Calculated properties

SnO2 in P-3m1, sheet, 1 layer by HSE06@PBE => valence band maximum below the vacuum level 9.70 eV; vs lab value: SnO2 (rutile, P42/mnm): ionisation energy 8.5 eV
Ni₆In₂BiSb in P2, point defect v_In[0] (site 2 of 2), supercell size: 30 atoms by r²SCAN => DOS near EF (about ±0.4 eV) 0.648 states/eV per atom
InGaO₃ in R3̄, (0001) slab, 9.4 Å thick film by PBE+D3 => conduction band minimum below the vacuum level 4.54 eV
AlN in Fm-3m, Si substituting for Al, 1 in 16 by optB86b-vdW (remark: doubtful: the moment doesn't fit the electron count, so bands are partly filled on this k-mesh) => computed largest energy gap near the Fermi level 2.918 eV, computed gap between the highest occupied and lowest unoccupied levels 0.000 eV; vs lab value: undoped AlN (wurtzite, P63mc): band gap 6.2 eV (300 K, direct)
wurtzite magnesium monoxide, (101̄0) slab, 8.6 Å thick film by PBEsol => valence band maximum below the vacuum level 5.50 eV; vs lab value: MgO (Fm-3m): ionisation energy 6.7 eV (MIES)
In3GaS6 in R3 by PBE => transverse wave speed cT in a polycrystalline solid 2.220 km/s, Debye temperature derived from elastic moduli 266.2 K
cubic strontium difluoride in Fm3̄m, point defect Y_Sr, substituted fraction x = 1/8 by SevenNet-l3i5 (machine-learned potential) => ΔE_sub 1.30 eV
3R-moly disulfide, nanosheet, 5-layer slab by PBE+D3(BJ) (remark: doubtful) => valence band maximum below the vacuum level 5.29 eV; vs lab value: MoS2 (2H monolayer, P63/mmc): ionisation energy 6.02 eV (monolayer, UPS)
BeMg₂S₂Se in P3m1, point defect v_Be[0], supercell size: 24 atoms by r²SCAN => computed largest energy gap near the Fermi level 2.811 eV, computed gap between the highest occupied and lowest unoccupied levels 0.257 eV
K2NO8I in I-4m2 by LDA => heat of formation -0.66 eV per atom
AuPb₄ in Ccce by PBE+D3(BJ) => DOS near EF (about ±0.4 eV) 0.465 states/eV per atom
Nb₂CrFe in P4/mmm, (110) slab, 8.6 Å thick film by PBEsol => computed band-gap energy 0.00 eV